Calculated properties

With M11, we obtain for Cl4CsK3 [Cmmm, no. 65] ((010) biaxial strain, ε = +3%) a calculated electronic band gap of 10.41 eV. With HSE06+D3(BJ), we obtain for Ge2STe3 [Cm, no. 8] a calculated electronic band gap of 0.30 eV. With AM05, we obtain for Mn3Nb2Ti [P4/mmm, no. 123] a calculated electronic band gap of 0.00 eV. Calculations on BaCu2Si [R-3m, no. 166] with SCAN+rVV10 yield a calculated electronic band gap of 0.00 eV. Calculations on BiBr3Cl3Li2Rb [P1, no. 1] with HSE06 yield a calculated electronic band gap of 4.50 eV. Calculations on K4SnPbSe2Te2 [Pm] with revM06 yield a calculated electronic band gap of 2.80 eV. Calculations on HfSe2 [P21/c, no. 14] with PBEsol yield a calculated electronic band gap of 0.38 eV. When HfSe2 (P-3m1) is measured, the band gap is 1.1 eV. With r2SCAN, we obtain for KAuBr2 [R-3m] a calculated electronic band gap of 3.57 eV. Calculations on BaSc2Zn2 [Cmmm] with PBEsol yield a calculated electronic band gap of 0.00 eV. With HSE06, we obtain for MAX-phase CGaTa2 (+2.4% strain along the [1-100] axis, no transverse cell relaxation) a calculated electronic band gap of 0.00 eV. Calculations on NbPt2Ta [C2/m, no. 12] (+2.4% biaxial (001) strain at constant perpendicular cell length) with r2SCAN yield a calculated electronic band gap of 0.00 eV. With HSE06, we obtain for In3GaP4 [Pmm2] a calculated electronic band gap of 1.54 eV. In the lab, In0.75Ga0.25P (P63mc) shows a band gap of 1.6 eV (nanostructure, 10 K, photoluminescence assigned to band-to-band emission). With GAM, we obtain for K4BeAs2 [R-3m] a calculated electronic band gap of 0.84 eV. Calculations on La2GaAl2Ge [P-6m2] (+1% biaxial strain in the (0001) plane, other dimensions held) with PBEsol yield a calculated electronic band gap of 0.00 eV. Calculations on AlInN4Sc2 [C2/m, no. 12] with HSE06 yield a calculated electronic band gap of 2.77 eV. Calculations on H6LaRh [R-3m, no. 166] with HSE06 yield a calculated electronic band gap of 2.68 eV.